Formula, Space group, System, Theory, Remark, Result, expt.
V2RhGa, I4/mmm, -, r²SCAN, -, density of states within about 0.2 eV of the Fermi level 0.581 states/eV per atom, -
BaNbRhAs2(100) surface, I-4m2, 6.1 Å thick, GGA-PBEsol, -, density of states within about 0.2 eV of the Fermi level 0.620 states/eV per atom, -
TaNi2Al2Ge, I4/mmm, -, BEEF-vdW, doubtful: the cell and its end members may not have kept one structure, energy of mixing from TaNi2Al3 and TaNi2Ge3 in the P4/mmm structure -29.52 meV/atom, -
chromium monosilicide(001) surface, P4/nmm, 10.3 Å thick, GGA-PBEsol, -, work function 3.92 eV, CrSi (P213): work function 3.47 eV (298 K)
MgCd3Hg4Te8, Pm, "neutral v_{Te} (site 6 of 8), 32-site supercell", r²SCAN, -, mean outward shift of the defect site's first shell of neighbours -0.062 Å; largest shift of a host atom 0.942 Å, -
Cd4ZnS4Te, Imm2, -, r2SCAN+rVV10, -, formation energy -0.77 eV/atom, -
Lu3Au5, P-62m, -, GGA-PBEsol, -, density 15.31 g/cm³; mean distance to the nearest neighbour 2.874 Å; lattice constant a 7.250 Å; lattice constant c 3.598 Å; mean distance from Lu to its 8 nearest neighbours 2.951 Å, -
MnPdP(100) surface, P4/nmm, 5.4 Å thick, HSE06, doubtful: it includes the strain energy of another functional's geometry, surface energy 0.47 J/m2, -
La4Ge2As, I-42d, "Ga_{Ge}, 1 of 8 replaced", HSE06, -, density of states within about 0.4 eV of the Fermi level 0.598 states/eV per atom, -
A15 Mo3Al, Pm-3n, -, r²SCAN, -, lattice constant a 4.951 Å, a = 4.95 Å (A15)
Na2CrF4(010) surface, P2_1/c, 18.7 Å thick, HSE06, -, largest spin moment on one atom 3.308 μB, -
Na2MnTiS4, P2/m, "Fe_{Mn}, 1 of 4 replaced", r2SCAN+rVV10, doubtful, spin polarisation near the Fermi level 37.27 %; net spin moment of the cell 0.770 μB, -
Pd2AgSn4, R-3m, "Ga substituting for Sn (10-fold site), 1 in 16", vdW-DF-cx, -, density of states within about 0.4 eV of the Fermi level 0.388 states/eV per atom, -
BaAlSnH, P3m1, -, HSE06, -, calculated band gap 1.06 eV, -
PrIr2Ge2(100) surface, P4/nmm, 4.2 Å thick, GGA-PBEsol, -, magnetic moment 0.37 μB/atom, -
Pt2Si, I4/mmm, "Hf substituting for Pt, 1 in 16", r2SCAN+SOC, -, density of states within about 0.4 eV of the Fermi level 0.391 states/eV per atom, -
Hf4ZrTiN6, P-1, "C_{N} (next to 6 Hf), 1 of 12 replaced", GAM, -, density of states within about 0.4 eV of the Fermi level 0.342 states/eV per atom, -
In2GaPSb2(11-20) surface, P3m1, 6.5 Å thick, GGA-PBEsol, -, ionization potential 4.78 eV, -
SrP2, P21/c, "(001) surface, 5.9 Å film", HSE06, -, calculated band gap 0.89 eV, bulk SrP2 (P21/c): band gap 1.3 eV (UV-vis spectroscopy)
YLu3S4Te2, C2, -, r²SCAN, -, transverse speed of sound in a polycrystal 2.187 km/s; elastic Debye temperature 236.7 K, -
ordered Zr0.75Ti0.25S2, R-3m, "freestanding sheet, 1 layer thick", HSE12s, -, ionization potential 7.02 eV, -
Cs4RuO4, I4/m, "Br_{O}, 1 of 16 replaced", BEEF-vdW, "not the ground state; doubtful: the moment doesn't fit the electron count, so bands are partly filled on this k-mesh", net spin moment of the cell 7.64 μB; largest spin moment on one atom 1.390 μB, -
MgLa7, Fm-3m, "neutral Mg-on-La antisite (next to 12 La), 32-atom cell", r²SCAN, -, density of states within about 0.4 eV of the Fermi level 1.264 states/eV per atom, -
Ni6GaAl5, Cmmm, -, GGA-PBEsol, without LO-TO splitting, highest zone-center phonon 371 cm-1, -